Simulation summary

## cubic Li2MgIn (Fm-3m)
PET-MAD-S 1.6 (machine-learned potential) results
remark: without LO-TO splitting
ω_max(Γ): 341 cm-1

## rhombohedral Sb2VFeO6 (R3)
PET-OMat-S (machine-learned potential) results
remark: not the ground state; without LO-TO splitting
ω_max(Γ): 721 cm-1

## SnSi7C8 (Pm)
GFN1-xTB (tight binding) results
remark: without LO-TO splitting
ω_max(Γ): 849 cm-1

## trigonal SrZn2P2 (P-3m1), shear strain of +4.5% between the [11-20] and [0001] directions
r2SCAN results
remark: without LO-TO splitting
ω_max(Γ): 302 cm-1
experiment: SrZn2P2 (P-3m1): highest zone-centre phonon = 313 cm⁻¹ (film, Raman)

## SrCaZr2O6 (Pmm2)
MACE-MPA-0 (machine-learned potential) results
remark: without LO-TO splitting
ω_max(Γ): 752 cm-1

## PNbS4 (I-4)
PBEsol results
remark: without LO-TO splitting
ω_max(Γ): 435 cm-1

## tetragonal BAlSb2 (P-4m2), under uniaxial strain of +1.2% in the [110] direction
PBE results
remark: without LO-TO splitting
ω_max(Γ): 501 cm-1

## rhombohedral V2MnCoP2 (R3m)
PBE results
remark: without LO-TO splitting
ω_max(Γ): 379 cm-1